Calculated properties

DFT (PBEsol) run on Sc3HfZr2Ni6 in C2/m, +2% biaxial strain in the (001) plane finished: volume = 15.8 Å³/atom
SCAN+rVV10 run on KHF2 in R-3m finished: volume = 16.5 Å³/atom [measured: KHF2 (I4/mcm): volume 13.68 Å³/atom (diffraction)]
DFT (r2SCAN) run on GaAlSb2 in Pmm2 finished: volume = 29.2 Å³/atom
PET-OMAD-S (machine-learned potential) run on Sn2GeSi in P-4m2, -1% biaxial strain in the (001) plane finished: volume = 27.4 Å³/atom
DFT (r2SCAN) run on orthorhombic LaTaO4 finished: volume = 13.7 Å³/atom [measured: volume 13.63 Å³/atom (diffraction)]
rVV10 run on trigonal Te4As3PI4 in P3m1 finished: volume = 32.4 Å³/atom
DFT (PBEsol) run on orthorhombic TiPdAg2 in Pmmn finished: volume = 15.7 Å³/atom
GAM run on NaSrAt3 in P63/mmc, at 3 GPa finished: volume = 46.1 Å³/atom
DFT (r2SCAN) run on delafossite CuGaO2 in R-3m finished: volume = 10.9 Å³/atom [measured: volume 11.32 Å³/atom (diffraction)]
r²SCAN-L run on tetragonal VCuN in P4/nmm, at a pressure of 12 GPa finished: volume = 9.7 Å³/atom
DFT (r2SCAN) run on double perovskite Ba2ScTaO6 in Fm-3m finished: volume = 14.0 Å³/atom
DFT (PBEsol) run on Ag2TlBiCl6 in R3, +3% biaxial strain in the (0001) plane finished: volume = 27.5 Å³/atom
hybrid DFT (HSE06) run on tetragonal MoCuAl2 in P4/mmm finished: volume = 14.0 Å³/atom
DFT (PBEsol) run on monoclinic Co2NiSi3P6 in C2, at a pressure of 4 GPa finished: volume = 15.7 Å³/atom
hybrid DFT (HSE06) run on orthorhombic YGa in Cmcm finished: volume = 24.1 Å³/atom [measured: volume 23.79 Å³/atom (diffraction)]
rev-vdW-DF2 run on tetragonal Cs2ZrBr5I in I4mm, -0.8% equibiaxial strain in (100) finished: volume = 37.1 Å³/atom
hybrid DFT (HSE06) run on ScInBiO2 in I4mm, -1.2% biaxial strain in the (001) plane finished: volume = 18.0 Å³/atom
hybrid DFT (HSE06) run on orthorhombic Cu2GeSSe2 in Cmc21, +2.4% equibiaxial strain in (010) finished: volume = 21.4 Å³/atom
hybrid DFT (HSE06) run on rhombohedral MgCdTe2 in R3m, ε_[0001] = -2%, uniaxial finished: volume = 34.2 Å³/atom
r²SCAN+D4 run on tetragonal Rb2SeCl4I2 in I4/m finished: volume = 32.9 Å³/atom
rigid-ion Morse (force field) run on cubic Ca3SiO5 in P-43m finished: volume = 14.0 Å³/atom [measured: Ca3SiO5 (Cm): volume 13.36 Å³/atom (diffraction)]
DFT (r2SCAN) run on tetragonal AlP in P42/mnm, -1.5% equibiaxial strain in (100) finished: volume = 21.2 Å³/atom
MACE-MPA-0 (machine-learned potential) run on rhombohedral Ti6GaO in R-3 finished: volume = 15.1 Å³/atom
DFT (PBEsol) run on orthorhombic TiHfWC3 in Imm2 finished: volume = 10.7 Å³/atom
DFT (r2SCAN) run on stannite-type Cu2HgGeS4, -0.5% equibiaxial strain in (110) finished: volume = 19.8 Å³/atom [measured: unstrained Cu2HgGeS4 (I-42m): volume 19.84 Å³/atom (diffraction)]
r²SCAN-L run on hexagonal V4InC2As in P-6m2 finished: volume = 12.7 Å³/atom
r²SCAN+D3(BJ) run on monoclinic LiScBr4 in P2/m finished: volume = 26.8 Å³/atom
DFT (PBEsol) run on monoclinic BaAg2SiS2Te2 in C2 finished: volume = 26.0 Å³/atom
DFT (r2SCAN) run on PbSn2Te2Se in C2 finished: volume = 32.1 Å³/atom
DFT (PBEsol) run on rhombohedral SrPt4O8 in R-3m finished: volume = 15.3 Å³/atom
optB88-vdW run on monoclinic BiSbTe3 in P2/m finished: volume = 35.6 Å³/atom
PET-OMAD-S (machine-learned potential) run on orthorhombic IrAsS in Pca21 finished: volume = 16.1 Å³/atom